According to HSE06, HfRu2In (Immm) has a volume per atom of 16.5 Å³/atom.
At the HSE12 level, Sr2PtO4 (Imma) (on the lattice of Ca2PtO4) shows a computed min. direct gap of 3.605 eV.
According to PBEsol+SOC, TaNb2Au3 (P4/mmm) has an electronic density of states near the Fermi level (within about 0.2 eV) of 0.804 states/eV per atom.
At the HSE06 level, CaIr2As2 (I4/mmm) shows a lowest q = 0 optical phonon frequency ν_opt (minus sign if imaginary) of 101.8 cm-1.
At the LDA level, Cu2Bi2O2SSe (P4mm) shows a harmonic average of the effective mass of holes over crystal directions of 0.556 mₑ.
At the r2SCAN level, Cs2CdCl3I (I4mm) (remark: without LO-TO splitting) shows a highest phonon wavenumber at q = 0 (without LO–TO splitting) of 213 cm-1.
According to r2SCAN+SOC, W2GeC (P63/mmc) has a heat of formation of 0.21 eV per atom.
At the r2SCAN level, Ga7NAs6 (R3m) shows a volume per atom of 21.1 Å³/atom.
According to optB88-vdW, Ba2BiSb2 (Immm) has a computed bandgap of 0.00 eV.
According to r2SCAN+D3(BJ), Ti2Pt2S6TeSe (Cm) has a volume per atom of 20.4 Å³/atom.
According to PET-OMAD-S (machine-learned potential), Ta2WMoP4 (P3m1) has a heat of formation of -0.76 eV per atom.
Measurements on ZrSSe (alloy, P-3m1) find a band gap of 1.32 eV (optical absorption). At the r2SCAN+D3(BJ) level, ZrSSe (P63mc) shows a computed bandgap of 1.00 eV.
At the PET-OMAD-S (machine-learned potential) level, Cd2Zn3S2Se3 (R3m) (+2% biaxial strain in the (11-20) plane) shows an E_strain of 6.152 meV atom⁻¹ and an average in-plane stress (σ_xx + σ_yy)/2 (tensile > 0) of 2.090 GPa.
According to PBEsol, Y2In2S (R-3m) has a heat of formation of -0.99 eV per atom.
According to WC, LiBiS2 (R-3m) has a volume per atom of 27.6 Å³/atom.
At the HISS+SOC level, Cu3Al (P63/mmc) shows an electronic density of states near the Fermi level (within about 0.2 eV) of 0.257 states/eV per atom.
At the HSE06+D3(BJ) level, SnMoS4 (R3m) shows a heat of formation of -0.57 eV per atom.
According to r2SCAN, Y3Sc3AuSi2 (P-62m) has an electronic density of states near the Fermi level (within about 0.2 eV) of 1.432 states/eV per atom.
According to PBEsol, YCo3B2 (P6/mmm) (at 20 GPa) has a lowest q = 0 optical phonon frequency ν_opt (minus sign if imaginary) of 180.7 cm-1.
At the r2SCAN+D3(BJ) level, SbS2 (C2/m) (+1% biaxial strain in the (001) plane) (remark: without LO-TO splitting) shows a highest phonon wavenumber at q = 0 (without LO–TO splitting) of 482 cm-1.
Experiment gives unstrained Co (P63/mmc) an ordered moment of 1.71 μB (powder, for Co). According to PBEsol, α-cobalt (P63/mmc) (+2% uniaxial strain along [1-100], other dimensions held) has an electronic density of states near the Fermi level (within about 0.2 eV) of 0.854 states/eV per atom, a spin polarization P close to the Fermi level of -62.32 %, a highest spin moment of any atom of 1.647 μB, an E_strain of 5.067 meV atom⁻¹ and a uniaxial stress σ (positive in tension) of 7.643 GPa.
According to LDA, RbTaSI2Cl2 (C2) (remark: doubtful: the cell and its end members may not have kept one structure) has an enthalpy of mixing ΔH_mix from the C2 end members RbTaSCl4 and RbTaSI4 of 14.01 meV atom⁻¹.
At the Stillinger-Weber (force field) level, Cd2Zn2S3Te (R3m) (-2% biaxial strain in the (0001) plane) shows an E_strain of 10.59 meV atom⁻¹ and an average in-plane stress (σ_xx + σ_yy)/2 (tensile > 0) of -3.577 GPa.
At the GAM level, YAuOS (R-3m) shows an electronic density of states near the Fermi level (within about 0.2 eV) of 0.105 states/eV per atom.
According to HSE06, KLiO (P4/nmm) (remark: without LO-TO splitting) has a highest phonon wavenumber at q = 0 (without LO–TO splitting) of 563 cm-1.
At the HSE06 level, ScCoRhSi2 (I-4m2) shows an electronic density of states near the Fermi level (within about 0.2 eV) of 0.284 states/eV per atom, an isotropic shear modulus μ (Hill approximation) of 101.1 GPa, a Young's modulus E in the Hill approximation of 254.7 GPa, an elastic constant C11 of 291.7 GPa, an elastic constant C12 of 127.5 GPa and an elastic constant C13 of 108.2 GPa.
At the rev-vdW-DF2 level, FeCo2Rh (I-4m2) (at 4 GPa) shows a volume per atom of 11.4 Å³/atom.
According to HSE06, NiAs-type SnCu (P63/mmc) (+2% biaxial strain in the (0001) plane, other dimensions held) has a computed bandgap of 0.00 eV.
At the PET-OMat-S (machine-learned potential) level, ordered AlP0.75As0.25 (Amm2) (-3% biaxial strain in the (010) plane) shows an average lattice thermal conductivity at room temperature of 46.15 W/(m·K) and a lattice thermal conductivity (κ_xx + κ_yy + κ_zz)/3 at room temperature with one isotope per element of 46.15 W/(m·K).
According to HSE06, hexagonal tantalum disilicide (at 10 GPa) has a lowest q = 0 optical phonon frequency ν_opt (minus sign if imaginary) of 115.9 cm-1.
At the SevenNet-0 (machine-learned potential) level, BaSrLaTaO6 (Cm) shows a lowest q = 0 optical phonon frequency ν_opt (minus sign if imaginary) of 28.01 cm-1.
At the r2SCAN level, ordered In0.5Al0.5N (Pmn21) (+1.6% uniaxial strain along [010], other dimensions held) shows a mean NN distance of 1.958 Å, a shortest N–X distance (X in the first shell) of 1.880 Å and a longest center-to-vertex distance in the N coordination polyhedron of 2.193 Å.